| Crystal | Symmetry | System | Method | Volume [Å³ per atom] | experiment |
|---|---|---|---|---|---|
| thenardite (Na2SO4) | Fddd | - | r²SCAN+rVV10 | 12 | volume = 12.67 Å³/atom (diffraction) |
| RbCaCl$_{3}$ | Pnma, orthorhombic | - | r²SCAN+rVV10 | 29 | - |
| Y$_{2}$SiBr$_{2}$ | P$\bar{3}$m1, trigonal | - | r²SCAN+D4 | 29 | - |
| MgNbO$_{3}$ | P$\bar{1}$, triclinic | no spin | r2SCAN | 11 | - |
| CuRhZrS$_{4}$ | P4$_{1}$22, tetragonal | - | r2SCAN | 19 | - |
| ordered HgSe$_{0.5}$S$_{0.5}$ | P$\bar{4}$m2, tetragonal | - | r²SCAN+rVV10 | 27 | - |
| ThPd$_{3}$ | P6$_{3}$/mmc, hexagonal | - | r2SCAN | 19 | - |
| Sc$_{8}$C$_{4}$S$_{2}$IBr | Pmm2, orthorhombic | - | r2SCAN | 17 | - |
| Au4MoO5 | I-4 | - | r²SCAN+U | 19 | - |
| TaTe$_{2}$ | P2$_{1}$/m, monoclinic | - | r²SCAN+D4 | 27 | TaTe2 (C2/m): volume = 26.32 Å³/atom (diffraction) |
| LuCoScSbI$_{2}$ | R3m, rhombohedral | - | r²SCAN+rVV10 | 28 | - |
| ordered Mg$_{0.5}$Cd$_{0.5}$Te | I$\bar{4}$2d, tetragonal | - | r²SCAN+rVV10 | 34 | - |
| Na$_{4}$Pt$_{7}$Ga$_{6}$ | Im$\bar{3}$m, cubic | - | r2SCAN | 17 | - |
| RbAc$_{6}$P$_{5}$Te$_{2}$ | P6$_{3}$/mmc, hexagonal | - | HSE06 | 34 | - |
| Gd$_{5}$Pb$_{3}$ | P6$_{3}$/mcm, hexagonal | - | r2SCAN | 31 | - |
| ZnMn3Sc8O16 | P-4m2 | - | HSE06 | 12 | - |